| formula | space group | case | theory | remark | result | measured |
|---|---|---|---|---|---|---|
| La2GeBr2 | P-3m1 | - | r²SCAN+rVV10 | - | exfoliation energy 12.5 meV/Å²; exfoliation energy 42 meV/atom; layer ionisation energy 4.91 eV; layer electron affinity 4.25 eV | - |
| monoclinic AlFeO5P | #14 | (001) slab, terminated by O over a half layer of O and FeO2, from the bulk band edges | r²SCAN+U | - | ionization potential 6.5 eV | - |
| alpha-SeSn | #62 | - | r²SCAN+rVV10 | - | calculated least direct gap with spin-orbit coupling 1.12 eV | smallest direct gap = 1.07 eV (orthorhombic (GeS-type, Pnma), single crystal, 20 K, photoreflectance) |
| CsI | - | Cs migration by the vacancy mechanism, CsCl-type, charge -1 | HSE06 hybrid DFT | not checked against measurements | migration barrier (one hop, over the shortest distance, 4.62 Å) 0.31 eV | - |
| cubic O3Sc2 | #206 | N–N complex (N_O–N_O) | HSE06 hybrid DFT | the host may rearrange around N_O–N_O(+4) | net spin moment (charge +4) 0 μB | - |
| CaRh2Ge2 | I4/mmm | (103) surface, ending in Rh over Ge | r2SCAN meta-GGA | - | work function 4.1 eV | - |
| cubic RhSbSe | #198 | As on the Se site (As_Se), under the most favorable growth conditions for the defect | r²SCAN with HSE06 band edges | - | formation energy with Fermi level in mid gap 0.49 eV | - |
| orthorhombic MoO3 | #62 | - | HSE06 hybrid DFT | - | calculated layer band gap 3.15 eV | - |
| beta-MgMoO4 | - | H interstitial defect (H_i) | DD-RSH-CAM | - | transition level above valence band (+1/0) 4.41 eV; transition level below conduction band (+1/0) 2.78 eV; transition level above valence band (0/-1) 7.01 eV; transition level below conduction band (0/-1) 0.18 eV | - |
| alpha-quartz GeO2 | P3121 | P on Ge's site next to a vacancy of O | PBE0 | - | binding energy (positive if they attract) (P_Ge(+1) + v_O(0) → P_Ge–v_O(+1)) -1.04 eV | - |
| rhombohedral C4CaMg3O12 | #155 | O vacancy (V_O), Wyckoff position 18f (0.01, 0.21, 0.18) | r²SCAN with HSE06 band edges | further charges may be stable | emission width at 300 K (electron capture at charge +2) 1.13 eV | - |
| rhombohedral F3Ga | - | S on the F site (S_F) | r²SCAN with HSE06 band edges | further charges may be stable | unpaired electrons (charge +3) 0.00; unpaired electrons (charge +1) 0.00; unpaired electrons (charge 0) 1; unpaired electrons (charge -1) 0.00 | - |